Fr₄BiAsP₄ (space group Fmm2) by r2SCAN meta-GGA → lattice constant a 10.13 Å, lattice constant b 10.63 Å, lattice constant c 15.53 Å, density 5.164 g/cm³, mean distance to the nearest neighbour 2.859 Å
ordered AuBr₀.₅I₀.₅ (space group P4̄2₁m), pressure: 0.5 GPa by r2SCAN+D3(BJ) → lattice constant a 4.212 Å, lattice constant c 13.12 Å, density 8.570 g/cm³, mean distance to the nearest neighbour 2.519 Å, shortest distance from Au to its first shell of neighbours 2.488 Å, longest distance from Au to its first shell of neighbours 2.613 Å
alpha-TiPt, (001)-plane biaxial strain: +1% by r2SCAN meta-GGA → lattice constant a 4.648 Å, lattice constant b 2.788 Å, lattice constant c 4.817 Å, density 12.92 g/cm³, mean distance to the nearest neighbour 2.737 Å, shortest distance from Ti to its first shell of neighbours 2.737 Å; vs expt.: TiPt (Pmma): a = 4.592, b = 2.761, c = 4.838 Å (powder, on the paper's own axes)
zinc scandium gallium oxide Zn₂ScGa₃O₈ (space group R3̄m) by HSE06 hybrid DFT → lattice constant a 5.939 Å, lattice constant c 14.76 Å, density 5.666 g/cm³, mean distance to the nearest neighbour 1.992 Å
scandium hafnium germanide ScHfGe₄ (space group Pm) by r2SCAN meta-GGA → lattice constant a 3.814 Å, lattice constant b 3.751 Å, lattice constant c 7.809 Å, density 7.878 g/cm³, mean distance to the nearest neighbour 2.664 Å, mean distance from Sc to its 10 nearest neighbours 2.896 Å
La₄Pd₂Zn₂BC (space group I4/mmm) by r2SCAN meta-GGA → lattice constant a 7.610 Å, lattice constant c 8.063 Å, density 6.558 g/cm³, mean distance to the nearest neighbour 2.490 Å, shortest distance from B to its first shell of neighbours 1.941 Å, longest distance from B to its first shell of neighbours 1.941 Å
KNaAl2Si2 (space group P4mm) by r2SCAN meta-GGA → lattice constant a 4.160 Å, lattice constant c 8.077 Å, density 2.046 g/cm³, mean distance to the nearest neighbour 2.778 Å
HfTi₂S₅Se (space group P3m1) by r2SCAN+D3(BJ) → lattice constant a 3.507 Å, lattice constant c 17.47 Å, density 4.582 g/cm³, mean distance to the nearest neighbour 2.473 Å